Computed values

[PET-MAD-S 1.6+D3(BJ) (machine-learned potential)] BiCdClO₂ (P2₁/m), ultrathin sheet, 2 monolayers: cleavage energy = 1.0 J/m²
[PBE0] Bi₂O₂Se (I4/mmm): calculated smallest direct gap = 2.909 eV
[optB88-vdW] ordered In₀.₅Al₀.₅As₀.₅Sb₀.₅ (R3m), (112̄0)-oriented surface, film thickness 8.6 Å: calculated smallest direct gap = 1.111 eV
[MACE-MPA-0 (machine-learned potential)] CGe₃Si₄Sn₂ (Cm) (remark: doubtful: the cell and its end members may not have kept one structure): energy of mixing from SnGe2Si2 and SnC2Si2 in the Cm structure = 105.8 meV/atom
[rSCAN] WZ AsGa, (101̄0)-oriented surface, film thickness 10.4 Å: electron affinity = 3.9 eV [expt.: AsGa (F-43m): electron affinity = 4.07 eV (p-type)]
[PET-OMat-S (machine-learned potential)] ordered GaAs₀.₂₅Sb₀.₇₅ (R3m), neutral Ga vacancy (V_Ga) (site 3 of 4), 32 atoms per supercell, pure elements as reference: formation energy = 1.8 eV
[GGA-PBEsol] Cr₃HfN₄ (Pm3̄m), Cr-site Zr (Zr_Cr), substitution level 1/12 (remark: not the ground state; doubtful): density of states within about 0.4 eV of the Fermi level = 0.386 states/eV per atom, net spin moment of the cell = 30.68 μB
[GGA-PBEsol] L10 FeNi (P4/mmm): volume = 11 Å³ per atom [expt.: volume = 11.49 Å³/atom (diffraction)]
[r²SCAN] orthorhombic SbZn, (001)-oriented surface, film thickness 12.1 Å: electron affinity = 4.2 eV
[optB88-vdW] ScNbGa2, (110) film, about 8 Å thick: work function = 3.9 eV
[non-SCC DFTB+LJ (tight binding)] C (Fd-3m), (110) surface, 3.8 Å film, hydrogen-capped: calculated band gap = 9.6 eV [expt.: bulk C (diamond, Fd-3m): band gap = 5.5 eV (bulk)]
[GGA-PBE] Mg3CdO4 (Pm-3m): calculated band gap = 1.2 eV
[GLLB-SC] ordered In₀.₂₅Ga₀.₇₅P (Cm): mean electron effective mass = 0.15 electron masses
[r2SCAN+D3(BJ)] 24H-CdI₂ (P3m1), ultrathin sheet, layer number N = 1: mean distance to the nearest neighbour = 3.004 Å, height between the outermost atoms = 3.454 Å, lattice constant a = 4.258 Å
[GGA-PBEsol] Li2AgIn (F-43m): density of states within about 0.2 eV of the Fermi level = 0.319 states/eV per atom, mean Fermi velocity = 10.39 10⁵ m/s
[PET-OMAD-S (machine-learned potential)] LiZnPTe3Se (P1): shear modulus (Hill average) = 9.43 GPa, Young's modulus (Hill average) = 24.41 GPa, highest zone-centre vibration of the computed cell = 386.8 cm⁻¹, Poisson's ratio (Hill average) = 0.294, longitudinal speed of sound in a polycrystal = 2.620 km/s, transverse speed of sound in a polycrystal = 1.415 km/s
[GGA-PBE] CNTaZr (P3m1), (112̄0)-oriented surface, film thickness 9.4 Å: mean distance to the nearest neighbour = 2.156 Å, distance between the film's outermost nuclei = 8.007 Å, shortest distance between two atoms = 2.057 Å
[GGA-PBEsol] NbO₄V (Imm2): density of states within about 0.2 eV of the Fermi level = 0.244 states/eV per atom, spin polarisation near the Fermi level = 74.08 %, largest spin moment on one atom = 1.149 μB
[LAK] ordered W₀.₅Mo₀.₅C (Pmm2), C-site B (B_C) (next to 4 Mo and 2 W), dopant: B, 25%: density of states within about 0.4 eV of the Fermi level = 0.319 states/eV per atom
[WC] OSZr (P2₁3), S-site Sb (Sb_S), substitution level 1/8 (remark: doubtful: it includes the strain energy of another functional's geometry): substitution energy = 4.2 eV
[LDA] In2SeS (R3m), sheet, 4 layers: hole mass (harmonic mean over directions) = 3.417 m_e
[r²SCAN] AuLiGa (F-43m): density of states within about 0.2 eV of the Fermi level = 0.416 states/eV per atom, mean Fermi velocity = 9.046 10⁵ m/s
[PBE+D4] CaCdF₄ (R3̄m), (112̄0)-oriented surface, film thickness 7.6 Å: electron affinity = 3.2 eV
[GGA-PBE] 4H-CSi, neutral C vacancy (V_C) (site 1 of 2), cell size N_atoms = 72: mean outward shift of the defect site's first shell of neighbours = -0.011 Å, largest shift of a host atom = 0.041 Å